| Formula | Space group | System | Functional | Remark | Result | measured |
|---|---|---|---|---|---|---|
| Fe4Ti3Ge6 | P21/m, No. 11 | - | DFT-PBEsol | - | net magnetic moment μ 0.0 μ_B/atom | - |
| P2O5 | P21, No. 4 | - | r2SCAN+rVV10 | - | V/N 13 Å³/atom | P2O5 (Pnma): volume 11.50 Å³/atom (233 K, diffraction) |
| GaPd4Ni3 | Im-3m, No. 229 | - | DFT-PBEsol | - | E_f -0.2 eV atom⁻¹ | - |
| AlF3 | Pnma, No. 62 | - | DFT (r2SCAN) | - | E_f -3.6 eV atom⁻¹ | AlF3 (R-3c): formation enthalpy -1504 kJ/mol (298 K) |
| LiK2Sb3O9 | P-3, No. 147 | - | DFT (r2SCAN) | - | V/N 15 Å³/atom | - |
| CoS | P63mc, No. 186 | - | r2SCAN+rVV10 | - | largest atomic magnetic moment 2.15 μB; saturation magnetic polarisation Js 0.00 T; FM stabilisation energy against the most favourable competing order -209 meV per magnetic atom | - |
| TaTiF7 | C2/m, No. 12 | - | r2SCAN+U+rVV10 | the magnetic order is undecided | net magnetic moment μ 0.1 μ_B/atom | - |
| WSc2MgO4N2(111) surface | P1, No. 1 | - | DFT (r2SCAN) | may be polar | surface formation energy 1.5 J/m² | - |
| Fe2SeS2 | C2/c | - | r2SCAN+rVV10 | - | largest atomic magnetic moment 3.54 μB; saturation magnetic polarisation Js 0.29 T; modulus of the electron spin polarization P(EF) 38 % | - |
| A15 AlNb3 | Pm-3n, No. 223 | - | DFT-PBEsol | - | calculated Eg 0.0 eV | band gap 0 eV (a metal, no gap) |
| Mg2Si | Fm-3m, No. 225 | - | DFT (r2SCAN) | - | E_f -0.2 eV atom⁻¹ | formation enthalpy -63.59 kJ/mol (cubic) |
| GaZnFeGe | P21/c, No. 14 | - | DFT (r2SCAN) | - | density 7.07 g/cm3; cohesion energy 3.19 eV atom⁻¹ | - |
| RuY2O5 | P42/m, No. 84 | - | DFT (r2SCAN) | - | net magnetic moment μ 0.0 μ_B/atom | - |
| Sc2SbS5 | P-1 | - | r2SCAN+rVV10 | - | calculated Eg^dir 1.40 eV | - |
| MoFeF6 | C2/m, No. 12 | - | r2SCAN+U | - | V/N 16 Å³/atom | - |
| Y3Rh2Ge | Pnma | - | DFT (r2SCAN) | - | V/N 22 Å³/atom | - |
| Ti6NiN7(102) surface | P21/m, No. 11 | - | DFT (r2SCAN) | - | surface formation energy 1.3 J/m² | - |
| Nb4P3N | P63/mmc, No. 194 | - | r2SCAN+rVV10 | - | density 6.84 g/cm3; ΔE vs. competing phases 97 meV/atom; cohesion energy 6.42 eV atom⁻¹; DOS at the Fermi level 0.22 per eV per atom | - |
| Ga3SbAs2 | Imm2, No. 44 | - | r2SCAN+rVV10 | - | E_f -0.3 eV atom⁻¹ | - |
| InFeO3 | Pnma, No. 62 | - | DFT (r2SCAN) | - | largest atomic magnetic moment 3.82 μB; saturation magnetic polarisation Js 0.00 T; FM stabilisation energy against the most favourable competing order -252 meV per magnetic atom | - |
| BaGeO2(SO4) | Cmcm | - | DFT (r2SCAN) | - | density 4.50 g/cm3; ΔE vs. competing phases 276 meV/atom; cohesion energy 4.84 eV atom⁻¹ | - |
| Bi2PbAg2Sr2Ra2Te6 | R-3m, No. 166 | - | r2SCAN+rVV10 | - | net magnetic moment μ 0.0 μ_B/atom | - |
| SnCoF7 | P-1, No. 2 | - | HSE06+D3 | - | net magnetic moment μ 0.0 μ_B/atom | - |
| AsTeF | P21, No. 4 | - | r2SCAN+rVV10 | - | E_f -1.0 eV atom⁻¹ | - |
| Co16Mn7TiSi8 | Fm-3m, No. 225 | - | DFT (r2SCAN) | - | G 128 GPa; elastic modulus 324 GPa | - |
| AlMo | P4/nmm, No. 129 | NSP calculation | DFT (r2SCAN) | - | density 6.70 g/cm3; cohesion energy 4.86 eV atom⁻¹; DOS at the Fermi level 0.426 per eV per atom | - |
| Mn2MoO5 | I41/amd | (111) surface | DFT (r2SCAN) | perhaps lowered by a distortion | surface formation energy 0.6 J/m² | - |
| W2ZnO6 | Pmn21, No. 31 | - | r2SCAN+U | - | largest atomic magnetic moment 0.41 μB; saturation magnetic polarisation Js 0.00 T; FM stabilisation energy against the most favourable competing order -35 meV per magnetic atom | - |
| ZnMn3Nb3Si2 | P-62m, No. 189 | double counting: fixed, bands: r2scan, kelvin: 600 | r2SCAN+DMFT at 600 K with a fixed double counting | - | share of the density of states projected onto magnetic ions at the poorer gap edge in dynamical mean-field theory (0 if there is no gap or a wide band sets it) 0.00 % | - |
| Z-phase CrTaN | P4/nmm | - | DFT (r2SCAN) | - | net magnetic moment μ 0.0 μ_B/atom | - |
| P4S10 | Cc, No. 9 | - | r2SCAN+D4 | - | net magnetic moment μ 0.0 μ_B/atom | - |
| AlTcC2(10-10) surface | P63/mmc, No. 194 | - | DFT (r2SCAN) | - | surface formation energy 2.8 J/m² | - |